When MoGeSi (space group I4mm) is calculated with PET-OMAD-S (machine-learned potential), the C44 is 142.5 GPa, the Poisson's ratio (Hill) is 0.196, the longitudinal acoustic velocity (polycrystalline average) is 6.951 km s⁻¹, the isotropic aggregate V_S is 4.276 km s⁻¹ and the Debye temperature from elastic constants is 582.4 K. When TiNi₂B (space group Fm3̄m) is calculated with DFT-PBEsol, the ΔH_f is -0.2 eV/atom. We ran DFT (LDA) on WP (tungsten phosphide) (space group P6̄m2) and found that its average volume per atom is 14 A^3/atom. Experiment gives WP (Pnma) a volume of 14.39 Å³/atom (diffraction). We ran PET-OMAD-S (machine-learned potential) on Sc₄AgRh₃ (space group Im3̄m) and found that its ΔH_f is -0.8 eV/atom. We ran DFT-PBEsol on Li₂CuSb (space group F4̄3m) and found that its mass per unit volume is 5.429 g/cc, its average nearest-neighbor distance ⟨d_NN⟩ is 2.705 Å, its lattice parameter along the a axis is 6.246 Å and its mean distance d_avg of the 8 nearest atoms from the Sb site is 2.705 Å. We ran DFT-r2SCAN on AlZrC₂ (space group R3̄m) and found that its D(E) averaged from about 0.2 eV below to about 0.2 eV above E_F is 0.570 states/eV per atom, its mean magnitude of the group velocity on the Fermi surface is 4.483 10⁵ m/s, its orientationally averaged unscreened plasma frequency is 5.642 eV, its ħω_p,ab is 5.856 eV, its free-carrier plasma energy in the c direction is 5.186 eV and its product of resistivity and electron mean free path, averaged over directions is 7.969 10⁻¹⁶ Ω m². We ran DFT-PBE on B2 YTl and found that its C44 is 31.42 GPa and its Poisson's ratio (Hill) is 0.355. When zinc-blende BeS (space group F-43m) (at 6 GPa) is calculated with WC, the harmonic mean of the directional hole effective masses is 0.442 m₀. When rock-salt zirconium carbide (+2.25% biaxial strain in the (001) plane) is calculated with DFT-r2SCAN, the average volume per atom is 14 A^3/atom. As measured, unstrained ZrC (Fm-3m) has a volume of 12.98 Å³/atom (298 K, diffraction). We ran PET-MAD-S 1.6 (machine-learned potential) on ordered Ta₁.₅Nb₀.₅C (space group P3m1) and found that its average volume per atom is 14 A^3/atom. When AgCu₂In (space group P6̄m2) is calculated with DFT-PBE, the D(E) averaged from about 0.2 eV below to about 0.2 eV above E_F is 0.343 states/eV per atom. We ran DFT-PBEsol on ordered Zr₀.₂₅Ti₀.₇₅C (space group Pm3̄m) and found that its bulk modulus K is 252 GPa.